Computed values

[r²SCAN] rhombohedral MgHg4S4Se (space group R3m, #160), +1.6% (0001) biaxial strain (remark: without LO-TO splitting): highest zone-center phonon = 348 cm-1
[r²SCAN] tetragonal PtS (space group P4_2/m, #84), -1.5% uniaxial deformation along [110] (remark: without LO-TO splitting): highest zone-center phonon = 444 cm-1
[r²SCAN] OsRuP4 (space group P2/m) (remark: without LO-TO splitting): highest zone-center phonon = 523 cm-1
[r²SCAN] tetragonal Y3Fe2Zn (space group P4/mmm, #123) (remark: without LO-TO splitting): highest zone-center phonon = 187 cm-1
[rVV10] hexagonal BN (space group P-6m2, #187), +0.5% uniaxial deformation along [0001] (remark: without LO-TO splitting): highest zone-center phonon = 1329 cm-1 [experiment: unstrained BN (hexagonal, AA' stacking, P63/mmc): highest zone-centre phonon 1367 cm⁻¹ (infrared spectroscopy)]
[rVV10] Hf3S2Se3Te (space group P3m1), -0.8% biaxial strain in the (0001) plane (remark: without LO-TO splitting): highest zone-center phonon = 292 cm-1
[GGA-PBEsol] orthorhombic CoPdAgIn (space group Pmmm, #47), shear strain of +3% between the [001] and [010] directions (remark: doubtful: it relaxed to a cell whose proportions differ from the given one's by over 8%; without LO-TO splitting): highest zone-center phonon = 213 cm-1
[PET-OMAD-S (machine-learned potential)] orthorhombic Al5P4Sb (space group Imm2, #44) (remark: without LO-TO splitting): highest zone-center phonon = 433 cm-1